formula, symmetry, case, theory, remark, result, observed
Hf₂Pt₃ intermetallic, "I4/mmm, #139", "(001) slab, 7.3 Å thick film", r²SCAN, doubtful, electronic density of states near the Fermi level (within about 0.2 eV) 0.802 states/eV per atom, -
N₂OTaY, "Pmc2₁, #26", -, TASK, -, calculated Eg 3.40 eV, "N2OTaY (alloy, Pnma): band gap 2.1 eV (diffuse reflectance)"
MnRu₃ intermetallic, "Pmmn, #59", "(001) slab, 9.2 Å thick film", r²SCAN, -, nearest-neighbor distance averaged over all atoms 2.541 Å; height difference between the highest and lowest nuclei in the film 7.513 Å; separation of the closest pair of atoms 2.519 Å, -
Sc₃Ru₂Ir intermetallic, -, "(101̄0)-oriented film, ~8 Å thick ({211} of the parent cubic lattice)", DFT-LDA, -, workfunction 3.48 eV, -
Rh₄Co intermetallic, "C2/m, #12", "(100) slab, 11.4 Å thick film", PBEsol+SOC, -, specific surface energy 2.91 J/m², -
Ge5Si11, P3m1, "As substituting for Ge (site 3 of 5), 1 in 20", DFT-LDA, -, calculated E_LUMO − E_HOMO 0.000 eV, -
Pb₅Se₄Te, "Immm, #71", -, GGA-PBEsol, doubtful: the gap is so narrow that the bands may be inverted, directionally averaged hole effective mass (harmonic mean) 0.115 mₑ, -
MnNiCu₂ intermetallic, "I4/mmm, #139", -, PBEsol+DMFT, -, largest screened d-shell local moment in the paramagnetic phase 3.515 Bohr magnetons; largest equal-time local magnetic moment of any d shell 3.662 Bohr magnetons, -
PS₃Sn, -, two-dimensional structure, vdW-DF, -, calculated maximum bandgap in the neighbourhood of the Fermi energy 1.788 eV; calculated E_LUMO − E_HOMO 1.788 eV, -
Ga₅P₄Sb, "Cm, #8", -, GGA-PBEsol, without LO-TO splitting, highest phonon wavenumber at q = 0 (without LO–TO splitting) 372 cm^-1, -
TaVRuAl, F-43m, "neutral V-on-Ru antisite, 32-atom cell, from the pure elements", r²SCAN, doubtful, defect formation energy 1.09 eV, -
BaBr₂O₆, "C2/c, #15", "neutral vacancy on the Ba sublattice (VBa), 36-atom supercell", r²SCAN, -, net spin magnetisation per cell 2 Bohr magnetons; largest on-site spin moment 0.135 Bohr magnetons, -
CrCu8, I4/mmm, "(001) surface, 3.6 Å film", GGA-PBEsol, -, electronic density of states near the Fermi level (within about 0.2 eV) 0.396 states/eV per atom; largest on-site spin moment 3.619 Bohr magnetons, -
InPd₂RhSn₂Y₃, "Cm, #8", "neutral interstitial Pd (Pdᵢ), 27-site supercell, all Δμ = 0 relative to the elemental phases", r2SCAN+rVV10, -, defect formation energy 1.48 eV, -
Ag₂In₉Pb intermetallic, "C2/m, #12", pair in the far arrangement, GGA-PBEsol, -, electronic density of states near the Fermi level (within about 0.4 eV) 0.426 states/eV per atom, -
delta-Al₃Ni₂, "P3̄m1, #164", "Ag replacing Ni (AgNi), on 1 of 12 sublattice sites", PBEsol+DMFT, -, largest screened d-shell local moment in the paramagnetic phase 0.025 Bohr magnetons; largest equal-time local magnetic moment of any d shell 0.941 Bohr magnetons, -